Computed values

Task: estimate the r2SCAN result for YBiSbO4Br in I4/mmm.
Answer: average volume per atom 17 Å^3/atom

Task: estimate the PBE result for PbCdTe2 in R-3m.
Answer: cell parameter a 4.480 Å, unit-cell edge length c 21.87 Å, mass density 7.532 g/cm^3, nearest-neighbor distance averaged over all atoms 3.121 Å and shortest interatomic distance 3.075 Å

Q: What does MACE-MPA-0+D3(BJ) (machine-learned potential) give for HfSi2GeO8 in P-1?
A: The Hill-averaged shear modulus G_H is 149.1 GPa, the Young's modulus E in the Hill approximation is 373.9 GPa, the max. Γ phonon freq. (computed cell) is 872.3 cm⁻¹, the mixing energy relative to Hf3GeO8 and Si3GeO8 in the C2/m structure is 57.93 meV/atom, the Poisson's ratio from the Hill-averaged bulk and shear moduli is 0.254 and the polycrystalline longitudinal elastic wave velocity v_l is 8.353 km/s.

Q: What does PBE give for the (0001) surface of hexagonal close-packed ruthenium (10.6 Å slab)?
A: The electronic DOS in a window of about ±0.2 eV centered on the Fermi energy is 1.194 states/eV per atom.

Task: estimate the PBEsol result for Ti2NbN3 in Immm.
Answer: electronic DOS in a window of about ±0.4 eV centered on the Fermi energy 0.440 states/eV per atom

Q: What does SCAN give for a neutral Si vacancy (site 9 of 11) in Ge3Si11 in R3m (42-atom simulation cell, Si-rich chemical potentials) (remark: doubtful: it includes the strain energy of another functional's geometry)?
A: The formation energy is 3.2 eV.

Q: What does PET-OMat-S (machine-learned potential) give for the (101) surface of KFe2As2 in I4/mmm (3.6 Å slab)?
A: The specific surface energy is 0.8 J/m^2.

Task: estimate the PBE+D3(BJ) result for a sheet of In6Se5S in Cm (2 layers).
Answer: energy of cleavage 0.3 J/m^2

Q: What does PBE give for the (110) surface of rock salt lanthanum monoselenide (4.3 Å slab) (remark: doubtful: it includes the strain energy of another functional's geometry)?
A: The specific surface energy is 0.9 J/m^2.

Task: estimate the PBEsol result for TiMoCN in P3m1.
Answer: electronic DOS in a window of about ±0.4 eV centered on the Fermi energy 0.660 states/eV per atom

Q: What does PBE give for the (010) surface of ordered AlP0.5As0.5 in Cm (9.9 Å slab)?
A: The nearest-neighbor distance averaged over all atoms is 2.388 Å, the film thickness t from the outermost nuclear positions is 8.501 Å and the shortest interatomic distance is 2.334 Å.

Task: estimate the PET-MAD-S 1.6 (machine-learned potential) result for the (11-20) surface of BeZrB in P-6m2 (6.8 Å slab).
Answer: specific surface energy 2.9 J/m^2

Task: estimate the LDA result for a sheet of SnSb2Te4 in R-3m (2-layer stack).
Answer: ionization potential 5.0 eV

Task: estimate the PBEsol result for IrRhPd2 in C2/m.
Answer: shortest interatomic distance 2.699 Å

Q: What does PET-MAD-S 1.6 (machine-learned potential) give for the (11-20) surface of TaNbC in P3m1 (7.8 Å film)?
A: The specific surface energy is 3.6 J/m^2.

Task: estimate the LDA result for zinc blende cadmium telluride in F-43m.
Answer: average volume per atom 33 Å^3/atom
Experimentally, it has a volume of 34.01 Å³/atom (diffraction).